Simulation summary

[PBEsol] phenacite-type Ge3N4, (0001) facet, 4.7-Å-thick slab: calculated min. direct gap = 0.390 eV
[r2SCAN+rVV10] Li2RhPtGa4 in R-3m: density of states within about 0.4 eV of the Fermi energy = 0.307 states/eV per atom
[PW91] 3R-MoSSe in R3m, nanosheet, N = 2 layers: calculated bandgap = 0.9 eV [observed: MoSSe (Janus 1H monolayer, P3m1): optical gap 1.75 eV (monolayer, 77 K, photoluminescence)]
[PBE] CoNiAl in P3m1: total magnetic moment per atom = 0.4 μB/atom
[AM05] NaLiNb2O6 in R3, neutral Li-on-Nb antisite (site 1 of 2), 40-atom cell, from the pure elements (remark: doubtful: it includes the strain energy of another functional's geometry): formation energy E_f = 11.5 eV
[PET-OMAD-S+D3(BJ) (machine-learned potential)] Mg3ICl5 in P31m: bulk modulus = 22 GPa
[vdW-DF-cx] ferroelectric LiNbO3 in R3c, (11-20) surface, 10.3 Å film (remark: doubtful: it includes the strain energy of another functional's geometry): specific surface energy = 1.3 J/m²
[PBEsol] NaSnSb in P6_3mc, silicon substituting for antimony, 1 out of 8 (remark: doubtful): energy of substitution = 0.7 eV
[r2SCAN+D3(BJ)] TiSnS2Se2 in Cm: density of states within about 0.2 eV of the Fermi energy = 0.193 states/eV per atom
[r²SCAN] AlN, (10-10) facet, 10.8-Å-thick slab: electron affinity (EA) = 2.6 eV [observed: AlN (P63mc): electron affinity 1.9 eV]
[optB88-vdW] TaMoSe4 in P-6m2: density of states within about 0.4 eV of the Fermi energy = 0.366 states/eV per atom
[RPBE] 2H-PbI2, nanosheet, thickness 1 layer: VBM depth below vacuum = 6.3 eV